Formula & Space group & Case & Functional & Remark & Result & experiment \\
\hline
orthorhombic ZnGaNO & Pca2_1 & - & PBE0 & doubtful: the result may have an error that comes from the set-up or the analysis & strong-absorption edge at α = 10 × 10⁴ cm⁻¹ 3.678 eV & - \\
CaCuO2 & Cmmm & +3% biaxial strain in the (010) plane & PBEsol+DMFT & - & largest long-lived d-shell local moment in the paramagnetic state 0.790 μ_B; max. d-shell μ_inst 0.919 μ_B & - \\
Ca4Se3 & R-3m & +1.5% biaxial strain in the (11-20) plane, other dimensions held & LDA & - & electronic DOS in a window of about ±0.2 eV centered on the Fermi energy 0.197 states/eV per atom & - \\
trigonal Ge3Si2C & P3m1 & 6 GPa & PBEsol & - & electronic DOS in a window of about ±0.4 eV centered on the Fermi energy 0.160 states/eV per atom & - \\
orthorhombic Ge3SeTe2 & Pmmn & uniaxially strained by +1.2% along [100] & r2SCAN & - & elastic strain energy 0.741 meV atom⁻¹; axial stress under uniaxial loading (tensile positive) 0.933 GPa & - \\
tetragonal Li2CdSiS4 & I-42m & - & LDA & doubtful: it includes the strain energy of another functional's geometry & ΔEf -1.07 eV/atom & - \\
BaCaAg2As2 & P-3m1 & +0.75% uniaxial strain along [11-20] & r2SCAN & - & V/N 25.0 Å³ per atom & - \\
triclinic Cs2CaSnO4 & P-1 & P-1-ordered & SevenNet-l3i5 (machine-learned potential) & - & polycrystalline shear wave velocity 2.533 km s⁻¹; θD from the mean sound velocity 320.4 K & - \\
trigonal Cs2FeF6 & P-3m1 & spins antiparallel between neighbouring (0001) planes & r2SCAN & - & maximum spin magnetic moment on a single atom 3.732 μ_B & - \\
trigonal ZnGeSe & P3m1 & - & PBEsol & - & ΔEf -0.06 eV/atom & - \\
LiAgScAlSe4 & Ama2 & - & PBEsol & - & V/N 24.8 Å³ per atom & - \\
Ba5As3 & P63/mcm & +1.5% biaxial strain in the (0001) plane & PBEsol & - & V/N 36.9 Å³ per atom & - \\
hexagonal La2O3 & P-3m1 & +1.5% shear strain between [1-100] and [0001] & optB88-vdW & doubtful & mh* (harmonic average over directions) 1.673 m_0 & - \\
monoclinic GaSbO4 & C2/m & [010], [001] shear strain component = +2.25% & r2SCAN & - & electron band mass 0.25 m_0 & - \\
1T-PtSe2 & P-3m1 & -0.5% uniaxial strain along [11-20] & LDA & - & electronic DOS in a window of about ±0.2 eV centered on the Fermi energy 0.281 states/eV per atom; average vF 4.575 10⁵ m/s; elastic strain energy 0.200 meV atom⁻¹; axial stress under uniaxial loading (tensile positive) -0.597 GPa & - \\
monoclinic AsS & C2/c & 4.5 GPa & r2SCAN0 & - & theoretical VBM–CBM gap 2.31 eV & AsS (P21/c) at ambient pressure: band gap 2.4 eV (single crystal, photoconductivity threshold) \\
RuNi6Pd2 & Immm & - & PBEsol & doubtful & total magnetic moment per atom 0.56 μ_B/atom & - \\
tetragonal HfPd8 & I4/mmm & - & LDA & - & electronic DOS in a window of about ±0.2 eV centered on the Fermi energy 0.919 states/eV per atom & - \\
tetragonal Ta2Co2Al & P4/mbm & - & PET-OMat-S (machine-learned potential) & without LO-TO splitting & top zone-centre optical mode 314 cm-1 & - \\
rhombohedral Hf2Mn3Ru & R-3m & - & LDA & doubtful & ΔEf -0.31 eV/atom & - \\
cubic MgGa3 & Pm-3m & - & GW (G0W0@PBE) & doubtful & average vF 12.88 10⁵ m/s & - \\
monoclinic C5H4N2Se2 & P2_1/m & under biaxial strain of +2% in the (010) plane & rVV10 & doubtful: the cells may be in different spin or electronic states, so their differences needn't come from the stated change & elastic strain energy 1.792 meV atom⁻¹; average in-plane stress (σxx + σyy)/2 (tensile > 0) 0.982 GPa & - \\
monoclinic Ta2Nb4FeIr & Pm & - & MACE-MPA-0 (machine-learned potential) & - & ΔEf -0.21 eV/atom & - \\
BiInS3 & Cmc21 & - & HSE06+D3(BJ) & - & theoretical Eg^dir 2.467 eV; median energy of optical excitations 5.004 eV & BiInS3 (Pnma): band gap 1.3 eV (film, 500 nm, optical absorption) \\